Calculated properties

r2SCAN meta-GGA gives a sheet of NbSe2Cl2 (+1% uniaxial strain in its plane, at right angles to a shortest lattice vector) an E_vac − E_VBM of 5.5 eV. r²SCAN0 gives monoclinic barium strontium tungsten oxide Ba2SrWO6 (C2/m) (+1.5% (010) biaxial strain) a computed energy band gap of 5.3 eV. GGA-PBEsol gives orthorhombic cesium magnesium cadmium arsenide CsMg2Cd2As3 (Pmmm) a formation energy per atom of -0.5 eV/atom. GGA-PBEsol predicts that NbPdNO (P4/nmm) has a frequency of the lowest Γ-point optical mode (negative values denote imaginary frequencies) of -370.5 cm^-1. GGA-PBEsol gives tetragonal intermetallic Sc5MnPd4 (P4/mmm) (antiferromagnetic order between adjacent (110) planes) a computed energy band gap of 0.0 eV. r2SCAN meta-GGA gives Mg2CdAs2O8 (P-1) a computed energy band gap of 3.3 eV. r2SCAN meta-GGA gives In3GaP2Bi2 (Amm2) (on the lattice of In3GaP2Sb2) a nearest-neighbor distance averaged over all atoms of 2.564 angstrom and a ⟨d⟩ from the Bi site to its 4 NNs of 2.775 angstrom. SCAN+rVV10 predicts that CaMg2MnSe4 (Fmmm) has an effective mass of electrons of 0.29 mₑ. rVV10 predicts that monoclinic C5H4I2OS2 (C2/c) (remark: without LO-TO splitting) has a maximum zone-center phonon frequency (no LO-TO splitting) of 3105 cm^-1. r2SCAN meta-GGA predicts that monoclinic lithium cadmium nitride Li4CdN2 (C2/m) (-2.4% (0001) biaxial strain) (remark: doubtful) has a 589 nm extinction coefficient of 0.330. HSE06+D3(BJ) predicts that alpha-nitrogen (N) (uniaxial strain ε = -1.2% along [110]) has a computed minimum vertical band gap of 9.437 eV. Experiment gives N2 (Pa-3) an optical gap of 8.5 eV (film, 6 K, VUV absorption). r2SCAN meta-GGA gives Cu3Au-type Pt3Sn (uniaxial strain ε = +1% along [111]) a unit cell dimension a of 4.030 angstrom, a density of 17.87 g/cm³, a nearest-neighbor distance averaged over all atoms of 2.837 angstrom, a shortest Pt–X distance (X in the first shell) of 2.837 angstrom, a maximum distance from Pt to its first-shell neighbors of 2.862 angstrom and a mean transverse strain ε_trans of -0.342 %. In the lab, unstrained Pt3Sn (ordered Cu3Au type, Pm-3m) shows a = 3.993 Å.